orthorhombic Pt₃Pd₂Ge₂Si₃ (Cmmm) was studied in TPSS (remark: doubtful: it includes the strain energy of another functional's geometry), where its formation enthalpy equals -0.25 eV/atom.
Within PBEsol, orthorhombic YZnIn (Imma) is found to have a lowest optical phonon frequency at Γ (imaginary shown as negative) of 50.87 cm-1.
Within PBE+D3(BJ), VSnS2Se2 (P3m1) (+2.25% biaxial strain in the (0001) plane, other dimensions held) is found to have a total magnetic moment per atom of 0.17 μ_B/atom.
Within PBEsol, trigonal LiCuInGaO₄ (P3m1) (remark: doubtful: it includes the strain energy of another functional's geometry) is found to have a formation enthalpy of -1.49 eV/atom.
rhombohedral Ti₈C₅ (R3̄m) (-2.4% biaxial strain in the (0001) plane) was studied in PET-OMat-S (machine-learned potential), where its atomic volume equals 12.0 Å³ per atom.
orthorhombic K₄CuCrS₄ (I222) (+1% biaxial strain in the (001) plane) was studied in PBEsol, where its distance from sulfur to the furthest atom in its first coordination sphere equals 2.345 Å and its out-of-plane strain normal to (001) equals -0.892 %.
LiBr (P63/mmc) (-3% biaxial strain in the (10-10) plane) was studied in PBE (remark: doubtful; without LO-TO splitting), where its ω_max(Γ) equals 408 cm-1. When LiBr (Fm-3m) is measured, the highest zone-centre phonon is 171 cm⁻¹ (film, 295 K, far-infrared transmission minimum).
Within LDA, trigonal ordered ZnS₀.₅Se₀.₅ (P3m1) (+0.8% biaxial strain in the (0001) plane) is found to have a calculated band gap E_g of 1.51 eV.
Within GW (G₀W₀@PBE), h-ScN (P63/mmc) is found to have a calculated band gap E_g of 1.64 eV. In experiments on ScN (rock salt, Fm-3m), the band gap is 1.2 eV (ARPES).
Within HSE06, trigonal ordered MoS₀.₅Te₁.₅ (P3m1) (-1% biaxial strain in the (0001) plane) is found to have a calculated min. direct gap of 1.065 eV.
Within rev-vdW-DF2, MoPt9 (P-6m2) (remark: doubtful: it includes the strain energy of another functional's geometry) is found to have a formation enthalpy of -0.03 eV/atom.
Within PBEsol, trigonal In₂GaSb₃ (P3m1) is found to have a lowest optical phonon frequency at Γ (imaginary shown as negative) of 29.82 cm-1.